Computed values

According to r2SCAN+rVV10, the orthorhombic BaCoO₃ (100) surface (Cmcm, orthorhombic) (5.7 Å film) has an electron affinity of 3.33 eV.
At the DFT (PBEsol) level, orthorhombic BaF₄Mg (Cmc2₁, orthorhombic) shows a computed max. energy gap near EF of 6.988 eV and a computed energy gap between occupied and unoccupied states of 6.988 eV. When it is measured, the optical gap is 9.5 eV (absorption onset from transmission and excitation spectra).
According to r2SCAN meta-GGA, Cs2NaTbCl6 (Fm-3m) has a maximum site-projected spin moment of 5.807 μ_B.
At the r2SCAN+rVV10 level, the tetragonal Co₃Mn₄Ni (110) surface (P4/mmm, tetragonal) (6.0 Å film) shows an electron work function of 4.42 eV.
According to HSE06 hybrid DFT, monoclinic KO₂RbSSn₂ (C2/m, monoclinic) has a reciprocal of the direction-averaged inverse hole effective mass of 0.211 m0.
According to r2SCAN meta-GGA, a Ta_Hf (q = 0) center (next to 6 S) in trigonal Hf₂S₄Se₂Ta (P3m1, trigonal) (36-atom cell) has a D(E) averaged from about 0.4 eV below to about 0.4 eV above EF of 0.329 states/eV per atom.
At the SG4 level, a La_Y center in orthorhombic Ga₄PdRh₃Y₂ (C222, orthorhombic) (1 in 6) shows a D(E) averaged from about 0.4 eV below to about 0.4 eV above EF of 0.552 states/eV per atom.
According to r2SCAN meta-GGA, monoclinic Al₂CoPt (P2₁, monoclinic) has a magnetization M of 0.27 Bohr magnetons per atom.
According to r2SCAN+D3(BJ), a Liᵢ (q = 0) center in rhombohedral HLaO (R3̄m, rhombohedral) (24-atom cell) has a total spin moment ms of the cell of 1 μ_B and a maximum site-projected spin moment of 0.034 μ_B.
According to BEEF-vdW, A15 PtTa₃ has a volume of 17.6 A^3/atom.
At the HSE12s level, the tetragonal AuLaO (101) surface (P4/nmm, tetragonal) (14.1 Å film) shows a valence band maximum below the vacuum level of 4.15 eV.
At the r2SCAN meta-GGA level, Sb substituting for Mo in NbMoCN (P-6m2) (1 in 8) shows a lattice parameter along the a axis of 2.992 Å, a c-axis lattice parameter of 11.40 Å, an average nearest-neighbor distance at the 6-coordinate dopant site of 2.340 Å and a lattice volume change on a per-atom basis of 3.039 %.
According to DFT (PBEsol), a Sn_Sb center (site 1 of 4) in rhombohedral ordered AlP₀.₁₂₅As₀.₃₇₅Sb₀.₅ (R3m, rhombohedral) (25% Sn) has a computed energy gap between occupied and unoccupied states of 0.000 eV.
According to PET-MAD-S 1.6+D3(BJ) (machine-learned potential), a freestanding sheet of trigonal S₅TeZr₃ (P31m, trigonal) (2 layers) has a cleaving energy of 0.35 J m⁻².
At the DFT-LDA level, the hexagonal Br₃CsNi (112̄0) surface (P6₃/mmc, hexagonal) (14.8 Å film) shows a magnetization M of 0.40 Bohr magnetons per atom.
At the r2SCAN meta-GGA level, the tetragonal CuPt₃ (110) surface (P4/mmm, tetragonal) (5.8 Å film) shows a specific surface energy of 2.07 J m⁻².
At the BEEF-vdW level, the monoclinic Cu₂GeHgS₃Te (010) surface (Cm, monoclinic) (4.0 Å film) shows a computed minimum direct band gap of 1.386 eV.
At the r2SCAN+SOC level, the tetragonal MgSiTe₄Tl₂ (100) surface (I4̄2m, tetragonal) (12.5 Å film) (remark: doubtful: it includes the strain energy of another functional's geometry) shows a specific surface energy of 0.17 J m⁻².
At the r2SCAN meta-GGA level, the rhombohedral In₂NTi₂ (101̄1) surface (R3̄m, rhombohedral) (10.8 Å film) shows a computed energy band gap of 0.00 eV.
At the r2SCAN meta-GGA level, a Te_Bi center (8-fold site) in orthorhombic Ba₂Bi₂Zn (Cmc2₁, orthorhombic) (1 in 12) shows a lattice parameter along the a axis of 4.910 Å, a b-axis length of 18.48 Å, a c-axis lattice parameter of 8.612 Å, an average nearest-neighbor distance at the 2-coordinate dopant site of 3.484 Å and a lattice volume change on a per-atom basis of 1.198 %.
According to HSE06 hybrid DFT, hexagonal TeY₈ (P6̄2m, hexagonal) has a D(E) averaged from about 0.4 eV below to about 0.4 eV above EF of 0.845 states/eV per atom.
According to r2SCAN meta-GGA, a neutral Sr vacancy (5-fold site) in Sr5Al6 (P-6m2) (33-atom cell) has a mean outward NN displacement Δr around the defect of -0.019 Å and a greatest distance moved by any host atom of 0.186 Å.
According to r2SCAN meta-GGA, a Si_B center (site 2 of 2) in β-B₄CuO₇ (1 in 16) has a total spin moment ms of the cell of 3 μ_B and a maximum site-projected spin moment of 0.600 μ_B.
According to r2SCAN meta-GGA, orthorhombic AgBa₂O₃ (Immm, orthorhombic) has a lattice parameter along the a axis of 3.748 Å, a b-axis length of 4.305 Å and a c-axis lattice parameter of 13.52 Å.